Simulation summary

1. Hf8FeTe6 in Pmmn: r²SCAN volume 25 Å³/atom
2. OsAg2Cl6 in R-3: r²SCAN+rVV10 volume 22 Å³/atom
3. SnZr2Sb3 in P-4m2: r²SCAN volume 24 Å³/atom
4. AcLaCs2O4 in P2/m: r²SCAN volume 22 Å³/atom
5. PdRaCl5 in Immm: r²SCAN+rVV10 volume 26 Å³/atom
6. C3H4N9O3Rb in P-1: r²SCAN+rVV10 volume 11 Å³/atom [lab value: volume 12.07 Å³/atom (100 K, diffraction)]
7. V13Ga3 in Amm2: r²SCAN volume 14 Å³/atom
8. ScBi2YO6 in R3: r²SCAN volume 15 Å³/atom
9. Y2CoAgC in P4/mmm: r²SCAN volume 18 Å³/atom
10. BiGa2SbO8 in Cmmm: r²SCAN volume 11 Å³/atom
11. YLaTe2 in R-3m: r²SCAN+rVV10 volume 31 Å³/atom
12. TiNiLi2O4 in P2/m: r²SCAN+U volume 9 Å³/atom
13. AlZnNiLa in R3m: r²SCAN volume 20 Å³/atom
14. K2VO6P in P21/c: r²SCAN volume 16 Å³/atom [lab value: volume 16.20 Å³/atom (296 K, diffraction)]
15. IrZr5 in C2/m: r²SCAN volume 21 Å³/atom
16. La3GeTe2 in C2/c: r²SCAN+rVV10 volume 33 Å³/atom
17. Mg2SnN in R-3m: r²SCAN volume 17 Å³/atom
18. CuRb3F5 in P4/mbm: r²SCAN+U volume 19 Å³/atom
19. V2TaO6 in P1: r²SCAN+U volume 11 Å³/atom
20. GaBa2Se4 in P21/m: r²SCAN+rVV10 volume 30 Å³/atom
21. La2SiBC in P21/m: r²SCAN volume 20 Å³/atom
22. GaCuPtMn in F-43m: r²SCAN volume 14 Å³/atom
23. CePbF6 in P2/c: r²SCAN volume 15 Å³/atom
24. Ba2PtIn3 in Cm: r²SCAN volume 31 Å³/atom
25. As6O13 in P21/m: r²SCAN volume 11 Å³/atom
26. Zr2HfN in Immm: r²SCAN volume 18 Å³/atom
27. C17H11NO in P-1: r²SCAN+rVV10 volume 10 Å³/atom
28. HgCsF6 in C2/m: r²SCAN volume 20 Å³/atom
29. InRu2La8 in C2/m: r²SCAN volume 32 Å³/atom
30. Pt3PdTi2 in Cmmm: r²SCAN volume 15 Å³/atom
31. MgRh2Pt8 in C2/m: r²SCAN volume 15 Å³/atom
32. Rb2NaNbS4 in P-1: r²SCAN+rVV10 volume 29 Å³/atom